Computed values

At the r²SCAN level, the neutral v_In defect (6-fold site) in La-Zn-In compound La2Zn2In3 in P2_1/m (supercell of 28 atoms) shows a density of states within about 0.4 eV of the Fermi energy of 0.469 states/eV per atom. According to PBEsol, the Hg_Al defect in Mg-Ag-Al compound MgAg6Al in P4/mmm (site fraction 1/4) has a density of states within about 0.4 eV of the Fermi energy of 0.285 states/eV per atom. At the PBEsol level, MgSiO3 post-perovskite in Cmcm shows a volume of 8 A^3/atom. Experimentally, MgSiO3 (Pbca) has a volume of 10.42 Å³/atom (diffraction). At the HSE06 level, a two-dimensional crystal of titanium dibromide (TiBr2) shows an electron affinity (EA) of 4.1 eV. At the PBEsol level, RhPt2Bi4 in C2/m shows a density of states within about 0.2 eV of the Fermi energy of 0.493 states/eV per atom, a Hill-averaged shear modulus GH of 34.01 GPa, a polycrystalline Young's modulus (Hill) of 91.00 GPa, a VRH Poisson's ratio of 0.338, a polycrystalline longitudinal sound velocity of 3.231 km s⁻¹ and a transverse sound velocity vt of the polycrystalline aggregate of 1.599 km s⁻¹. At the PET-OMAD-S (machine-learned potential) level, a (10-10)-oriented surface of Mg-Sc-Au compound MgScAu2 in P6_3/mmc (11.8 Å slab) shows a surface energy per unit area of 1.6 J/m^2. At the r²SCAN level, the Ga_Re defect (next to 4 S and 2 Se) in MoReS3Se in Pmm2 (site fraction 1/4) shows a density of states within about 0.4 eV of the Fermi energy of 0.394 states/eV per atom. According to HSE06, S substituting for O in YAuOSe in Cmme (1 in 8) has a calculated widest band gap in the vicinity of the Fermi level of 1.361 eV and a calculated E_LUMO − E_HOMO of 1.361 eV. According to HSE06, CuN2P in I-42d has an a-axis length of 4.486 Å and a cell length c of 7.637 Å. As measured, it has a = 4.503, c = 7.616 Å (powder X-ray diffraction). At the PBEsol level, Gd4MnFe3Si4 (gadolinium manganese iron silicide) in I-42m shows a calculated density of 7.614 g/cc, a mean nearest-neighbor separation of 2.501 Å, an a-axis length of 5.666 Å, a cell length c of 13.10 Å, an average bond length from Mn to its 4 closest atoms of 2.335 Å and an average bond length from Fe to its 4 closest atoms of 2.315 Å. At the r2SCAN+D3(BJ) level, H2P2ZrO6 in P-3 shows an a-axis length of 5.428 Å, a calculated density of 3.051 g/cc and a mean nearest-neighbor separation of 1.525 Å. In the lab, it shows a = 5.418, c = 5.579 Å (α, powder diffraction). According to r²SCAN, the Cd_In defect in YTl2InBr6 (yttrium thallium indium bromide) in R3 (site fraction 1/4) has an energy of substitution of 1.0 eV. At the PBEsol level, In substituting for Ge in RbGeFBr2 in P21/m (1 in 6) shows a net μ_spin per cell of 1 Bohr magnetons and a maximum atom-resolved spin moment of 0.140 Bohr magnetons. At the vdW-DF2 level, a (010)-oriented surface of HgSSeZn in Pm (6.0 Å slab) shows an E_vac − E_VBM of 6.1 eV. At the PBEsol level, F substituting for O (next to 2 Zr) in Gd2Zr2O7 in Fd-3m (1 in 28) shows a net μ_spin per cell of 55 Bohr magnetons and a maximum atom-resolved spin moment of 6.851 Bohr magnetons. At the HSE06 level, the neutral Al_Pt defect in Pt-Ag-Cu-Al compound PtAgCuAl9 in P4mm (supercell of 48 atoms) shows a density of states within about 0.4 eV of the Fermi energy of 0.251 states/eV per atom.